Simulation summary

Compound & Space group & System & experiment & Functional & Remark & Result \\
\hline
Li6AgZn & R-3m, no. 166 & neutral Li self-interstitial, 32-atom host supercell, chemical potentials taken from the elemental phases & - & r²SCAN+SOC & doubtful: it includes the strain energy of another functional's geometry & E_form 0.94 eV \\
NiAs-type CrTe(10-10) surface & - & film 10.5 angstroms in thickness & - & DFT-LDA & doubtful: it includes the strain energy of another functional's geometry & surface energy 0.76 J/m² \\
TiFe & Pm-3m, no. 221 & Pt-for-Fe substitution, 1 out of 16 & - & r2SCAN meta-GGA & doubtful & average DOS within approximately ±0.4 eV of the Fermi level 0.407 states/eV per atom \\
CuO(101) surface & P42/mmc, no. 131 & film 7.6 angstroms in thickness & - & DFT (PBEsol) & - & ⟨dNN⟩ 1.855 Å; film thickness measured between the outermost atomic centers 6.073 Å; shortest interatomic distance 1.820 Å \\
ordered W0.25Mo0.75N & P-6m2, no. 187 & neutral N self-interstitial, 32-atom host supercell, chemical potentials taken from the elemental phases & - & PW91 & doubtful: it includes the strain energy of another functional's geometry & E_form 2.85 eV \\
fcc Ru(111) surface & - & film 4.4 angstroms in thickness & - & MACE-MPA-0 (machine-learned potential) & - & surface energy 2.15 J/m² \\
Cu4O3 & I41/amd & - & ordered moment = 0.46 μB (for Cu, on Cu²⁺, the only magnetic site, by neutron diffraction, on a natural single crystal) & DFT (PBE) & - & average DOS within approximately ±0.4 eV of the Fermi level 0.446 states/eV per atom; spin polarisation of the electronic states near the Fermi level 4.07 %; highest spin moment of any atom 0.287 μB \\
R-Nb2O5(110) surface & C2/m, no. 12 & film 7.3 angstroms in thickness & Nb2O5 (phase not stated): electron affinity = 4.33 eV & DFT (PBEsol) & - & CBM depth below vacuum 4.06 eV \\
BiSb3Te6 & Cm, no. 8 & As-for-Te substitution (site 4 of 6), 1 out of 18 & - & PET-MAD-S 1.6+D3(BJ) (machine-learned potential) & - & substitutional energy 0.60 eV \\
Hf2TaNb2C5 & C2/m, no. 12 & - & - & r2SCAN meta-GGA & - & a-axis length 10.64 Å; length of lattice vector b 3.202 Å; length of lattice vector c 7.858 Å; crystallographic density Dx 11.17 g/cm3; ⟨dNN⟩ 2.252 Å; conventional unit cell angle β 119.5 ° \\
Mo4Te3SSe4 & - & sheet & - & r2SCAN meta-GGA & - & ⟨dNN⟩ 2.539 Å; vertical height h between the lowest and highest atoms 3.752 Å; a-axis length 6.771 Å; length of lattice vector b 11.71 Å; average distance from S to its 3 nearest neighbors 2.413 Å; average distance from Te to its 3 nearest neighbors 2.716 Å \\
TiWN2 & P-6m2 & C substituting for N, 25% C & - & DFT (PBE) & - & average DOS within approximately ±0.4 eV of the Fermi level 0.406 states/eV per atom \\
Hg3S2Se & C2, no. 5 & Bi-for-S substitution, 1 out of 8 & - & PBE+D3(BJ) & doubtful: the moment doesn't fit the electron count, so bands are partly filled on this k-mesh & net magnetic moment of the simulation cell (spin only) 0.746 μB; highest spin moment of any atom 0.187 μB \\
K4HgP2 & R-3m, no. 166 & Ba-for-K substitution (9-fold site), 25% Ba-doped, under +0.8% (0001) epitaxial strain & - & DFT (PBEsol) & doubtful: the moment doesn't fit the electron count, so bands are partly filled on this k-mesh & net magnetic moment of the simulation cell (spin only) 0.760 μB; highest spin moment of any atom 0.041 μB \\
hcp Ni & P63/mmc & (11-20) surface, 5.0 Å film & - & DFT (PBE) & - & spin polarisation of the electronic states near the Fermi level -78.74 %; highest spin moment of any atom 0.756 μB \\
MnCuCdAl(110) surface & P4mm, no. 99 & film 6.0 angstroms in thickness & - & DFT-LDA & - & calculated VBM–CBM gap 0.00 eV \\
ThNi2Ge2 & I4/mmm, no. 139 & Sb-for-Ge substitution, doped with 5.56% antimony, biaxially strained by +0.75% in the ordered crystal's own (001) plane & - & AM05 & - & average DOS within approximately ±0.4 eV of the Fermi level 0.610 states/eV per atom \\
LaYO3(11-20) surface & P-3m1, no. 164 & film 5.7 angstroms in thickness & - & DFT (PBE) & doubtful: it includes the strain energy of another functional's geometry & surface energy 1.24 J/m² \\
S & P3121, no. 152 & Sb at a substitutional site, 1 out of 27 & - & DFT (PBE) & - & average of the 2 shortest interatomic distances from the doping site 2.466 Å; ΔV_atom/V_atom 3.068 % \\
Na2PtO2 & Immm & (010) surface, 4.6 Å film & - & DFT (PBE) & - & CBM depth below vacuum 2.40 eV \\
Ti & - & (001)-oriented slab, about 12 Å thick, with silver in place of the outermost titanium & - & DFT (PBE) & - & ⟨dNN⟩ 2.876 Å; vertical height h between the lowest and highest atoms 10.20 Å; distance from a substituted site to the nearest host atom in the film 2.914 Å \\
LiAlO2 & P41212, no. 92 & Mg-for-Li substitution, x_Mg = 12.5% & - & r²SCAN+D4 & - & calculated largest eigenvalue gap in the neighborhood of the Fermi level 5.089 eV; calculated E_LUMO − E_HOMO 0.000 eV \\
NiW & - & (110) film, about 9 Å thick, with Ru for the outermost W & - & DFT (PBEsol) & - & E_vac − EF 4.84 eV \\
CoNi3Al4 & Im-3m, no. 229 & Si-for-Al substitution, 1 out of 16 & - & DFT (PBEsol) & - & a-axis length 5.698 Å; average of the 8 shortest interatomic distances from the doping site 2.408 Å; ΔV_atom/V_atom -0.639 % \\